First-principles data

Q: What does HSE06@PBE give for the (100) surface plane of tetragonal ZrO2 (3.6 Å slab)?
A: The computed band gap is 5.39 eV.
Experimentally, bulk ZrO2 (tetragonal, P42/nmc) has a band gap of 5.8 eV.

Task: estimate the HSEsol result for a 2D slab of SnGeBi4Se8 (Cm, #8) (2-layer) (remark: doubtful: the step to a band edge, which was taken from another method's bands, may not hold here).
Answer: computed band gap 0.00 eV

Q: What does rev-vdW-DF2 give for a 2D slab of PbGeS3 (P2_1/c, #14) (2-layer)?
A: The computed band gap is 1.80 eV.
Experiment gives bulk PbGeS3 (monoclinic, P21/c) a band gap of 2.57 eV.

Q: What does LDA (VWN) give for a sheet of BeCl2 (P-3m1) (4 layers)?
A: The computed band gap is 5.66 eV.

Q: What does r²SCAN give for the (11-20) surface plane of Mg3SSeTe (P3m1, #156) (8.6 Å slab)?
A: The computed band gap is 2.88 eV.

Q: What does RPBE give for a 2D slab of WSSe (P-3m1, #164) (4-layer)?
A: The computed band gap is 0.87 eV.
In experiments on WSSe (P3m1), the optical gap is 1.9 eV (film, 1 layer, 0 K, photoluminescence).

Task: estimate the GGA-PBE result for the (11-20) surface plane of GaAlNAs (P3m1, #156) (3.6 Å slab).
Answer: computed band gap 2.16 eV

Q: What does LDA give for a 2D slab of ordered Sn0.5Ge0.5Se2 (C2/m, #12) (2-layer)?
A: The computed band gap is 0.00 eV.

Q: What does GGA-PBEsol give for ordered Mg0.75Zn0.25O (C2/m, #12)?
A: The computed band gap is 3.18 eV.

Task: estimate the HSE06+D3(BJ) result for the (11-20) surface plane of MgGeN2 (P3m1, #156) (9.6 Å slab).
Answer: computed band gap 1.97 eV
In the lab, MgGeN2 (Pna21) shows a band gap of 4.28 eV (film, optical transmittance).

Q: What does LDA give for ordered Sc0.5Al0.5N (Pna2_1, #33)?
A: The computed band gap is 2.89 eV.

Q: What does BLYP give for the (001) surface plane of ZrSi2-type HfSi2 (9.1 Å slab)?
A: The computed band gap is 0.00 eV.
As measured, bulk HfSi2 (Cmcm) has a band gap of 0 eV (metallic, no gap).

Q: What does rVV10 give for GaF3 (R-3c)?
A: The computed band gap is 4.51 eV.
In the lab, it shows a band gap of 9.8 eV.

Q: What does LDA (VWN) give for Ba3NBi (Pm-3m, #221)?
A: The computed band gap is 0.00 eV.

Task: estimate the r²SCAN result for the (110) surface plane of Al (Fm-3m, #225) (9.9 Å slab).
Answer: computed band gap 0.00 eV
When bulk Al (Fm-3m) is measured, the band gap is 0 eV (a metal, no gap).

Q: What does GGA-PBE give for the (010) surface plane of CuInTe2 (C2/m, #12) (8.3 Å slab)?
A: The computed band gap is 0.00 eV.
In the lab, bulk CuInTe2 (I-42d) shows a band gap of 0.96 eV (approximate).

Task: estimate the HSE06@PBE result for BaCaW2O8 (I-4).
Answer: computed band gap 6.09 eV

Task: estimate the PBEsol+D3(BJ) result for a 2D slab of rhombohedral BiI3 (4-layer).
Answer: computed band gap 2.30 eV
In the lab, BiI3 (6-layer polytype, R-3) shows a band gap of 2.8 eV (film, 1 layer, scanning tunnelling spectroscopy).

Q: What does r²SCAN give for Mg5CdO6 (C2/m, #12)?
A: The computed band gap is 3.50 eV.

Task: estimate the HSE result for ordered Mg0.5Zn0.5Te (P3m1, #156).
Answer: computed band gap 2.19 eV

Q: What does HSE06@PBE give for the (010) surface of GaAlAs2 (Cm) (6.0 Å film)?
A: The computed band gap is 1.51 eV.

Q: What does WC give for the (100) surface plane of InBi (P4/nmm, #129) (7.5 Å slab)?
A: The computed band gap is 0.00 eV.

Q: What does LDA give for the (110) surface plane of hawleyite (CdS) (8.3 Å slab)?
A: The computed band gap is 1.53 eV.
In the lab, bulk CdS (cubic, F-43m) shows a band gap of 2.41 eV.

Q: What does WC give for K2Na2PCl (Pmn21) (remark: doubtful: the gap is so narrow that the bands may be crossed or inverted)?
A: The computed band gap is 0.11 eV.